crystal  symmetry  case  measured  method  calculated E<sub>gap</sub> [eV]
α-lithium oxide  -  [001], [110] shear strain component = +2.25%  unstrained Li2O (Fm-3m): optical gap 6.6 eV (optical absorption)  HSE06  6.63
Ru<sub>4</sub>CoAl<sub>5</sub>  P4/mmm, No. 123  -  -  LDA  0.00
Al<sub>3</sub>NP<sub>2</sub>  Imm2, No. 44  -  -  HSEsol  0.99
CaGa3Al4  P4/mmm  -  -  HSE12  0.00
Ag<sub>2</sub>ZnSnTe<sub>4</sub>  I-4, No. 82  -  -  HSEsol  0.88
GaBNP  Pmc21  -2.4% uniaxial strain along [100]  -  GW (G0W0 from r2SCAN)  1.28
WTi<sub>3</sub>N<sub>4</sub>  P3m1, No. 156  -  -  HISS+SOC  0.00
lanthanum oxysulfide  I4/mmm, No. 139  -  -  PBEsol  2.74
ZrTiAg  I4mm, No. 107  uniaxial strain ε = -2% along [100]  -  PBEsol+DMFT  0.00
ferroelectric orthorhombic hafnium oxide  -  uniaxial strain ε = -1% along [010]  unstrained HfO2 (phase not stated): band gap 5.8 eV  HSE06  6.07
Y2AlN3  Immm  +0.8% biaxial strain in the (010) plane  -  HISS  2.18
YTl2InCl6  R3  -  -  DD-PBE0  5.14